With r2SCAN, we obtain for Gd₂Co₃Ga₉ (space group Cmcm, no. 63) a volume of 15.6 Å³ per atom.
With revTPSS, we obtain for VCr (space group Pm-3m, no. 221) a volume of 12.0 Å³ per atom.
Experiment gives Ni3S2 (R32) a volume of 13.60 Å³/atom (diffraction). With r2SCAN, we obtain for Ni3S2 (space group R32) a volume of 13.1 Å³ per atom.
With r2SCAN+U, we obtain for Fe7Ti3O15 (space group Cc) a volume of 10.4 Å³ per atom.
In the lab, HfSi2 (Cmcm) shows a volume of 16.23 Å³/atom (diffraction). With r2SCAN, we obtain for hafnium disilicide (HfSi₂) (space group P6₂22, no. 180) a volume of 16.0 Å³ per atom.
With r2SCAN, we obtain for Nb₅InC₂ (space group Immm, no. 71) a volume of 15.2 Å³ per atom.
With r2SCAN+rVV10, we obtain for ErBiCl6 (space group C2) a volume of 30.0 Å³ per atom.
With r2SCAN, we obtain for CdGaSbTe (space group Pmn2₁, no. 31) a volume of 31.8 Å³ per atom.
Calculations on ilmenite-type CoMnO₃ with r2SCAN yield a volume of 9.5 Å³ per atom.
With r2SCAN+rVV10, we obtain for AuIn₅Se₄S₄ (space group P-42m, no. 111) a volume of 26.5 Å³ per atom.
Calculations on Mn3CoSi4 (space group R3) with r2SCAN yield a volume of 11.5 Å³ per atom.
Calculations on Ag3AsSe4 (space group Pmn21) with r2SCAN+rVV10 yield a volume of 24.6 Å³ per atom.